Calculated properties

## PbSnSSe (Amm2), +1.6% uniaxial strain along [100]
rev-vdW-DF2 results
lattice constant a: 4.359 Å
lattice constant b: 4.176 Å
lattice constant c: 11.71 Å
density: 6.808 g/cm³
mean distance to the nearest neighbour: 2.725 Å
shortest distance from Se to its first shell of neighbours: 2.698 Å

## Mn1 Re1 Sb2 Yb1 (P3m1, No. 156), [0001] axis strained uniaxially by -0.75%
DFT (PBE) results
remark: 4f moments left out
density of states within about 0.2 eV of the Fermi level: 0.514 states/eV per atom
spin polarisation near the Fermi level: 47.48 %
largest spin moment on one atom: 2.648 μB
energy relative to the unstrained cell: 0.269 meV/atom
uniaxial stress, positive in tension: -0.309 GPa

## Co3 Pt1 Si4 (Amm2, No. 38), under biaxial strain of +1.5% in the (010) plane
MACE-MPA-0 (machine-learned potential) results
energy relative to the unstrained cell: 3.232 meV/atom
mean in-plane stress, positive in tension: 2.895 GPa

## CdCl2-type NiCl2 (R-3m, No. 166), -4.5% biaxial (0001) strain at constant perpendicular cell length
B3LYP results
magnetic moment: 0.67 μB/atom

## face-centered cubic Ru
GFN1-xTB (tight binding) results
volume: 14.1 Å³/atom
experiment: Ru (P63/mmc): volume = 13.57 Å³/atom (diffraction)

## Al2 Ir1 (P4/mmm, No. 123), +3% biaxial (001) strain at constant perpendicular cell length
MACE-MPA-0 (machine-learned potential) results
energy relative to the unstrained cell: 32.82 meV/atom
mean in-plane stress, positive in tension: 9.502 GPa

## Mn1 Sn1 Ti1 (P321, No. 150)
DFT (PBE) results
volume: 17.1 Å³/atom

## Nb1 Rh3 (Pm-3m, No. 221)
DFT (PBE) results
remark: doubtful: it includes the strain energy of another functional's geometry
formation energy: -0.52 eV/atom

## B2 InSb
MACE-MPA-0 (machine-learned potential) results
volume: 27.3 Å³/atom
experiment: InSb (F-43m): volume = 33.98 Å³/atom (diffraction)

## S4 Se2 Sn2 V1, two-dimensional structure
hybrid DFT (HSE06) results
remark: doubtful
work function: 6.26 eV

## As1 Be1 Li1 (P4/nmm, No. 129), [100] axis strained uniaxially by +2%
DFT (PBE) results
hole mass (harmonic mean over directions): 0.289 m_e

## ZrHf7Si8 (Pmmm), at 16 GPa
DFT (r2SCAN) results
volume: 15.6 Å³/atom

## ordered AlAs0.5Sb0.5 (P3m1, No. 156)
DFT (PBE) results
shear modulus (Hill average): 32.34 GPa
Young's modulus (Hill average): 81.47 GPa
elastic constant C11: 103.0 GPa
elastic constant C12: 36.72 GPa
elastic constant C13: 26.82 GPa

## L10 PtFe (P4/mmm)
DFT (r2SCAN) results
density of states within about 0.4 eV of the Fermi level: 0.696 states/eV per atom
largest spin moment on one atom: 3.252 μB
experiment: ordered moment = 2.8 μB (for Fe, by neutron diffraction, on a bulk sample)

## Nb1 S8 W3 (Pm, No. 6)
r2SCAN+D3(BJ) results
density of states within about 0.4 eV of the Fermi level: 0.376 states/eV per atom

## C2 Nb1 Sn1 (R3m, No. 160)
DFT (PBEsol) results
resistivity times mean free path, ρλ (in the basal plane): 22.99 10⁻¹⁶ Ω m²
resistivity times mean free path, ρλ (along c): 12.54 10⁻¹⁶ Ω m²

## ordered Mn2Ga0.5Al0.5B2 (Cmmm, No. 65), under biaxial strain of -1% in the (010) plane
DFT (PBEsol) results
longest distance from Mn to its first shell of neighbours: 2.166 Å
strain normal to the (010) plane: 1.141 %

## Ge1 Si7 V1 W3 (Imm2, No. 44)
DFT (PBEsol) results
volume: 13.4 Å³/atom

## ThCr2Si2-type LaCo2Si2 (I4/mmm)
revPBE results
remark: doubtful: it includes the strain energy of another functional's geometry
formation energy: -0.69 eV/atom

## gamma-Li3PO4, under biaxial strain of -1% in the (001) plane
DFT (PBEsol) results
remark: doubtful
hole mass (harmonic mean over directions): 3.637 m_e

## 1T-HfSe2 (P-3m1), +0.5% biaxial strain in the (0001) plane
PET-OMat-S+D3(BJ) (machine-learned potential) results
lowest optical phonon at the zone centre (negative if imaginary): 88.27 cm⁻¹

## In1 La1 Li2 (Fm-3m, No. 225)
DFT (PBE) results
lattice constant a: 7.128 Å
density: 4.907 g/cm³
mean distance to the nearest neighbour: 3.087 Å

## ilmenite-type ZnSnO3, under biaxial strain of +1% in the (0001) plane
DFT (LDA) results
hole mass (harmonic mean over directions): 2.842 m_e

## Mg6HgS7 (R-3m)
DFT (PBE) results
formation energy: -1.20 eV/atom

## Co1 Si1 V1 (Pnma, No. 62), under biaxial strain of -2% in the (100) plane
DFT (PBE) results
volume: 11.8 Å³/atom
experiment: unstrained Co1 Si1 V1 (Pnma): volume = 12.23 Å³/atom (293 K, diffraction)

## cubic PbTiO3 (Pm-3m), started as Pmmm
DFT (LDA) results
formation energy: -2.57 eV/atom
experiment: PbTiO3 (distorted CaTiO3 type, P4mm): formation enthalpy = -286.5 kcal/mol (298 K)

## ordered Sc0.6Al0.4N (Immm, No. 71), +1.5% shear deformation between [100] and [001]
DFT (PBE) results
calculated band gap: 0.58 eV

## P1 Pb1 S1 Y1 (P4/mmm, No. 123), under biaxial strain of -3% in the (001) plane
PW91 results
remark: doubtful
density of states within about 0.2 eV of the Fermi level: 0.044 states/eV per atom

## HfTa2Si6 (C222), +2.4% biaxial strain in the (010) plane
SCAN results
density of states within about 0.2 eV of the Fermi level: 0.219 states/eV per atom

## Co1 Rh1 (Imma, No. 74)
DFT (PBEsol) results
remark: doubtful: a missing or small moment may come from starting with too little spin, or none
density of states within about 0.4 eV of the Fermi level: 1.764 states/eV per atom

## ordered W0.5Mo0.5S0.5Se1.5 (P3m1, No. 156), under biaxial strain of -0.75% in the (0001) plane
DFT (PBE) results
calculated band gap: 0.76 eV

## S1 Se1 Sn1 (P3m1, No. 156), +1.6% biaxial (0001) strain at constant perpendicular cell length
PBE+D3(BJ) results
hole mass (harmonic mean over directions): 0.715 m_e
energy relative to the unstrained cell: 4.918 meV/atom
mean in-plane stress, positive in tension: 2.151 GPa